Calculated properties

Formula	Symmetry	System	Theory	Remark	Result	experiment
ordered Zr0.5Ti0.5O2	P2/c, no. 13	-	SevenNet-0 (machine-learned potential)	-	volume per atom 13 Å³/atom	-
CdHgCl4	C2/m	sheet, 2 layers	r2SCAN+D3(BJ)	-	electron affinity (EA) 5.0 eV	-
ordered Hf0.25Ti0.75Si2	Amm2, no. 38	V_Ti^{0} (site 2 of 2), 36-atom supercell	r2SCAN+rVV10	-	density of states N(E) averaged over approximately EF ± 0.4 eV 0.248 states/eV per atom	-
Hf4Co7Ge6	Im-3m, no. 229	Nb_Hf, 25% Nb substitution	DFT (PBE)	-	lattice constant a 7.823 Å; average distance from the dopant site to its 12 nearest neighbors 2.770 Å; volume change per atom -1.124 %	-
WGeSi	-	(100) surface slab, around 8 Å in thickness	DFT (PBEsol)	-	calculated band gap 0.0 eV	-
InGaSeTe	P3m1	neutral Ga vacancy (next to 1 Ga and 3 Se), 32-atom cell	PBE+D3(BJ)	-	average outward breathing displacement of the defect's nearest neighbours -0.468 Å; maximum change in position of a host atom 1.418 Å	-
vacancy-ordered double perovskite potassium hexabromoplatinate(IV)	-	Te_Br, substitution level 1/24	MACE-MPA-0 (machine-learned potential)	-	substitution energy 1.7 eV	-
HfTi3O8	Pm	F substituting for O (site 5 of 8), 1 in 16	DFT (PBEsol)	-	lattice constant a 6.044 Å; cell parameter along the b axis 3.823 Å; lattice parameter c 9.187 Å; average distance from the dopant site to its 3 nearest neighbors 2.205 Å; volume change per atom 1.517 %	-
simple cubic germanium	-	-	DFT (r2SCAN)	-	volume per atom 19 Å³/atom	Ge (Fd-3m): volume = 22.63 Å³/atom (298 K, diffraction)
CoAg3Al6	P3m1, no. 156	-	optB88-vdW	-	density of states N(E) averaged over approximately EF ± 0.4 eV 0.238 states/eV per atom	-
aluminum nitride (AlN)	F-43m, no. 216	(110) surface plane, film thickness 10.8 Å	RPBE	doubtful: it includes the strain energy of another functional's geometry	surface energy σ 2.3 J/m²	-
ZrTi2SnS8	C2/m, no. 12	-	r2SCAN+rVV10	-	density of states N(E) averaged over approximately EF ± 0.4 eV 0.084 states/eV per atom	-
face-centered cubic gold	-	-	DFT (LDA)	-	density of states N(E) averaged over approximately EF ± 0.2 eV 0.289 states/eV per atom; ⟨vF⟩ 13.21 10⁵ m/s	-
HfZr4C2N3	Cm	P substituting for C (next to 2 Hf and 4 Zr), 1 in 6	DFT (PBE)	-	density of states N(E) averaged over approximately EF ± 0.4 eV 0.268 states/eV per atom	-
Hf4Al2CN	P-3m1, no. 164	-	DFT (PBEsol)	-	density of states N(E) averaged over approximately EF ± 0.2 eV 0.350 states/eV per atom	-
W2Se3Te	-	sheet	DFT (PBE)	-	electron band mass 0.38 m_0	-
delafossite LaCuO2	R-3m, no. 166	(11-20) surface plane, film thickness 3.8 Å	DFT (PBEsol)	-	electron affinity (EA) 1.7 eV	-
fcc aluminum	-	(311) surface plane, film thickness 8.5 Å	DFT (PBEsol)	-	calculated band gap 0.0 eV	bulk Al (Fm-3m): band gap = 0 eV (a metal, no gap)
Y2C2IBr	Cm, no. 8	nanosheet, thickness 1 layer	PBE+D3(BJ)	-	density of states N(E) averaged over approximately EF ± 0.2 eV 0.282 states/eV per atom	-
GaSb	-	(11-20) film, about 8 Å thick, with P for the outermost Sb	hybrid DFT (HSE06)	-	electron affinity (EA) 3.7 eV	-
TiMoP2	Imm2, no. 44	-	DFT (PBEsol)	-	density of states N(E) averaged over approximately EF ± 0.2 eV 0.215 states/eV per atom; ⟨vF⟩ 2.814 10⁵ m/s; G_VRH 110.9 GPa; isotropic Young's modulus in the Voigt–Reuss–Hill (VRH) scheme 279.1 GPa; Hill-averaged Poisson ratio 0.258; isotropic aggregate VP 7.564 km s⁻¹	-
2H-molybdenum disulfide	-	P_S, doped at 1 in 16, biaxially strained by +0.75% in the (0001) plane	optB88-vdW	doubtful: it includes the strain energy of another functional's geometry	substitution energy 2.0 eV	-
TiNiGe2	Pmn21, no. 31	(010) surface plane, film thickness 11.5 Å	r2SCAN+rVV10	-	E_vac − EF 4.1 eV	-
rock-salt sodium chloride	-	-	DFT (PBE)	-	volume per atom 23 Å³/atom	volume = 22.43 Å³/atom (298 K, diffraction)
aluminum selenide (Al2Se3)	Cc, no. 9	(010) surface plane, film thickness 13.4 Å	DFT (PBEsol)	-	ionisation energy 6.0 eV	-
WMo2ReS8	Pmm2	P substituting for S (next to 1 Mo and 2 W), 12.5% P	LDA (VWN)	-	density of states N(E) averaged over approximately EF ± 0.4 eV 0.394 states/eV per atom	-
BiSbSeTe2	R3m	sheet, 1 layer	PBE+D3(BJ)	-	cleavage energy 0.4 J/m²	-
MgPbSeTe	R3m	-	PET-MAD-S 1.6 (machine-learned potential)	-	volume per atom 28 Å³/atom	-
ScTiCo4	F-43m, no. 216	V_Co^{0}, 24-atom supercell, referenced to the pure elements	SevenNet-l3i5 (machine-learned potential)	-	formation enthalpy 1.5 eV	-
Al5GaAs6	P31m	-	DFT (PBE)	doubtful	volume per atom 24 Å³/atom	-
CaAl2C2	P2/m	(110) surface, 10.0 Å film	DFT (PBE)	-	E_vac − EF 3.3 eV	-
Ge2Si9C	P3m1, no. 156	Si_Ge^{0} (site 2 of 2), 48-atom supercell, referenced to the pure elements	PET-OMat-S (machine-learned potential)	-	formation enthalpy -0.1 eV	-